GaIn3SbAs3 in Amm2, orthorhombic | SCAN0 | volume per atom: 27.7 A^3/atom
Al4As3Sb in P3m1, trigonal | GFN1-xTB (tight binding) | volume per atom: 22.5 A^3/atom
LiZrPdGa in F-43m | LDA | calculated energy band gap: 1.01 eV
GaAuO2 in R-3m, rhombohedral, at 15 GPa | HSE06 | volume per atom: 11.2 A^3/atom
Sr6Te5Se in C2/m, monoclinic | r2SCAN | hole effective mass (harmonic mean over directions): 0.401 m₀ | maximum phonon frequency at Γ (simulation cell): 151.8 1/cm
Zn4SSeTe2 in R3m, rhombohedral | rMS-RPBEl | CBM effective mass: 0.13 m₀
Al3ZnTi2 in R-3m, rhombohedral | PET-OMat-S (machine-learned potential) | ΔH_f: -0.34 eV per atom
half-Heusler TiCoSb in F-43m, +1.5% biaxial strain in the (001) plane | PET-MAD-S 1.6 (machine-learned potential) | directionally averaged lattice thermal conductivity κ_L at 300 K: 22.18 W/(m·K) | κ_ph(300 K) perpendicular to the c axis: 21.71 W/(m·K) | lattice thermal conductivity κ_L along c at 300 K: 23.12 W/(m·K) | Tr(κ_L)/3 at 300 K with zero isotopic mass variance: 22.87 W/(m·K) [measured: unstrained TiCoSb (F-43m): thermal conductivity 12 W/(m K) (300 K), thermal conductivity 25 W/(m K) (300 K); unstrained TiCoSb (half-Heusler, F-43m): thermal conductivity 8.07 W/(m K) (300 K, lattice part, electronic part subtracted by Wiedemann-Franz law)]